## Ag$_3$InF$_6$ (R$\bar{3}$)
r2SCAN+rVV10 results
cell volume per atom: 15 Å³ per atom

## ZnB₁₄₄O₂₃ (No. 8), no spin
DFT (r2SCAN) results
cell volume per atom: 7 Å³ per atom

## CaAl$_2$ThO$_6$ (R32)
DFT (r2SCAN) results
cell volume per atom: 10 Å³ per atom

## SrB$_2$C$_2$ (I4/mcm)
DFT (r2SCAN) results
cell volume per atom: 12 Å³ per atom

## MgAl$_2$Te$_3$Se (Aem2)
r2SCAN+rVV10 results
cell volume per atom: 30 Å³ per atom

## MoZn$_4$In$_8$Sn$_3$Sb$_{16}$ (P$\bar{4}$m2)
r2SCAN+rVV10 results
cell volume per atom: 32 Å³ per atom

## Pb$_2$CdS$_3$ (Pnma)
r2SCAN+rVV10 results
cell volume per atom: 25 Å³ per atom

## Lu$_2$Te$_3$ (C2/m)
r2SCAN+rVV10 results
cell volume per atom: 33 Å³ per atom

## Pd (P-62m)
DFT (PBEsol) results
cell volume per atom: 15 Å³ per atom
lab value: Pd (Fm-3m): volume 14.75 Å³/atom (diffraction)

## ScHfCu$_2$As$_3$ (R3m)
DFT (r2SCAN) results
cell volume per atom: 18 Å³ per atom

## Sn$_2$SbTe (R3m)
r2SCAN+rVV10 results
cell volume per atom: 31 Å³ per atom

## Li$_2$SrOsSi (P4/nmm)
DFT (r2SCAN) results
cell volume per atom: 23 Å³ per atom

## Ta11CrGe24 (C222)
DFT (PBEsol) results
cell volume per atom: 16 Å³ per atom

## Sc3SiB6 (P2/m)
DFT (r2SCAN) results
cell volume per atom: 11 Å³ per atom

## TiNb$_{12}$Se$_{25}$ (R3m)
r2SCAN+rVV10 results
cell volume per atom: 22 Å³ per atom

## MgGa$_4$SnTe$_4$I$_4$ (P3m1)
DFT (r2SCAN) results
cell volume per atom: 35 Å³ per atom

## BaAu$_2$SnSe$_4$ (Pban)
DFT (r2SCAN) results
cell volume per atom: 30 Å³ per atom

## Sc$_{11}$Te$_{16}$ (P2/m)
r2SCAN+rVV10 results
cell volume per atom: 29 Å³ per atom

## WMoS$_4$ (Pnma)
rev-vdW-DF2 results
cell volume per atom: 18 Å³ per atom

## Cs$_2$AgLaCl$_6$ (Fm$\bar{3}$m)
r2SCAN+rVV10 results
cell volume per atom: 32 Å³ per atom

## Zr$_9$In$_4$C$_6$ (R$\bar{3}$m)
DFT (r2SCAN) results
cell volume per atom: 17 Å³ per atom

## CuGaO$_2$ (I$\bar{4}$2d)
HSE06+D3 results
cell volume per atom: 12 Å³ per atom
lab value: CuGaO2 (R-3m): volume 11.32 Å³/atom (diffraction)

## LuTa$_2$C$_3$ (C2/m)
DFT (r2SCAN) results
cell volume per atom: 12 Å³ per atom

## Ti7WN8 (P-43m)
DFT (r2SCAN) results
cell volume per atom: 10 Å³ per atom

## Sc3Hf2N (R-3m)
DFT (r2SCAN) results
cell volume per atom: 19 Å³ per atom

## LaV$_3$O$_9$ (P2$_1$/m)
DFT (r2SCAN) results
cell volume per atom: 13 Å³ per atom

## HgCd$_3$Ge$_2$S$_8$ (P$\bar{4}$)
HSE06+D3 results
cell volume per atom: 24 Å³ per atom

## CaSnF$_6$ (R$\bar{3}$)
rev-vdW-DF2 results
cell volume per atom: 16 Å³ per atom

## Mg11CdSb6N18 (P1)
DFT (r2SCAN) results
cell volume per atom: 14 Å³ per atom

## Cs$_2$BaSiO$_4$ (C2/m)
DFT (r2SCAN) results
cell volume per atom: 21 Å³ per atom

## BaV4C4 (P-42m)
DFT (r2SCAN) results
cell volume per atom: 14 Å³ per atom

## Sc$_3$AsTe (P4/nmm)
DFT (r2SCAN) results
cell volume per atom: 22 Å³ per atom